Computed values

* LiNbO3-type ZnTiO3 [R3c]: rev-vdW-DF2 heat of formation -2.57 eV per atom; vs experiment: ZnTiO3 (R-3): formation enthalpy -309.1 kcal/mol (298 K)
* MgHgGe<sub>2</sub>As<sub>4</sub> [#82]: PBEsol V/N 24.8 Å^3/atom
* FeCu4S4 [I-42m], at 1.5 GPa: HSE06 electronic density of states near the Fermi level (within about 0.2 eV) 0.250 states/eV per atom, near-E<sub>F</sub> spin polarization 94.04 %, largest on-site spin moment 3.581 μ_B
* Cu3WAs2 [P-4m2]: LDA heat of formation 0.09 eV per atom
* InGa<sub>2</sub>Al<sub>3</sub>Sb<sub>6</sub> [#156], pressure: 2 GPa: r2SCAN lowest optical phonon frequency at Γ (imaginary shown as negative) 28.60 cm^-1
* CaIrRuGe<sub>2</sub> [#119]: r2SCAN V/N 18.0 Å^3/atom
* WPdPt [Cmcm]: LDA heat of formation -0.28 eV per atom
* CoAl<sub>4</sub> [#139], [110], [001] shear strain component = +3.38%: rSCAN electronic density of states near the Fermi level (within about 0.2 eV) 0.394 states/eV per atom
* Na<sub>2</sub>CdSiSeTe<sub>3</sub> [#8]: r2SCAN+rVV10+SOC V/N 30.3 Å^3/atom
* wurtzite GaAs [P63mc]: LDA theoretical energy band gap 0.46 eV; vs experiment: GaAs (zincblende, F-43m): band gap 1.42 eV (300 K, spectroscopic ellipsometry)
* Ta2O5 [C2/m]: PBEsol (remark: doubtful) nearest-neighbor distance averaged over all atoms 1.878 Å, unit-cell edge length a 8.556 Å, lattice constant c 5.792 Å, lattice parameter β (conventional cell) 131.2 degrees
* Ca<sub>4</sub>N<sub>4</sub>SeS [#5]: r2SCAN+SOC electronic density of states near the Fermi level (within about 0.4 eV) 0.523 states/eV per atom
* YInSc<sub>2</sub>Al<sub>2</sub>N<sub>6</sub> [#8], [001], [010] shear strain component = +4.5%: DD-RSH-CAM theoretical energy band gap 2.40 eV
* TiFeCoSi [#216]: MS-B86bl V/N 11.5 Å^3/atom
* Al<sub>6</sub>BAs<sub>7</sub> [#160]: N12 V/N 21.1 Å^3/atom
* BaSrZnMoO<sub>6</sub> [#216]: PBEsol VRH Poisson's ratio 0.304, longitudinal sound velocity v<sub>l</sub> (polycrystalline) 6.094 km s⁻¹, isotropic aggregate V<sub>S</sub> 3.233 km s⁻¹, Debye temperature from elastic constants 460.3 K
* MgHgSn<sub>2</sub>As<sub>4</sub> [#82]: LDA energy of mixing ΔE<sub>mix</sub> (reference states: HgSnAs<sub>2</sub> and MgSnAs<sub>2</sub>, both in space group I-42d) 1.657 meV per atom
* Na<sub>2</sub>ZnSnTe<sub>4</sub> [#82]: HSE06 heat of formation -0.64 eV per atom
* NaAlSe<sub>2</sub> [#166]: MS-B86bl effective mass of electrons 0.38 m₀
* Li<sub>2</sub>Sr<sub>2</sub>PAs [#187]: MACE-MPA-0 (machine-learned potential) shear modulus (VRH average) 30.75 GPa, modulus of elasticity (Hill average) 74.72 GPa, C<sub>11</sub> 94.13 GPa, C<sub>12</sub> 25.40 GPa, C<sub>13</sub> 24.10 GPa, C<sub>33</sub> 64.28 GPa
* Y<sub>2</sub>ScPt<sub>6</sub>Pd<sub>3</sub> [#12]: PBEsol V/N 16.3 Å^3/atom
* In<sub>5</sub>PAs<sub>2</sub>Sb<sub>2</sub> [#44]: HSE06 V/N 30.3 Å^3/atom
* K<sub>3</sub>NaC<sub>4</sub>N<sub>4</sub> [#6]: r2SCAN theoretical density 0.947 g/cm^3, nearest-neighbor distance averaged over all atoms 1.675 Å, unit-cell edge length a 8.969 Å, unit-cell edge length b 4.733 Å, lattice constant c 10.10 Å, lattice parameter β (conventional cell) 92.86 degrees
* LaBiAl2O6 [I4mm]: r2SCAN effective mass of electrons 0.35 m₀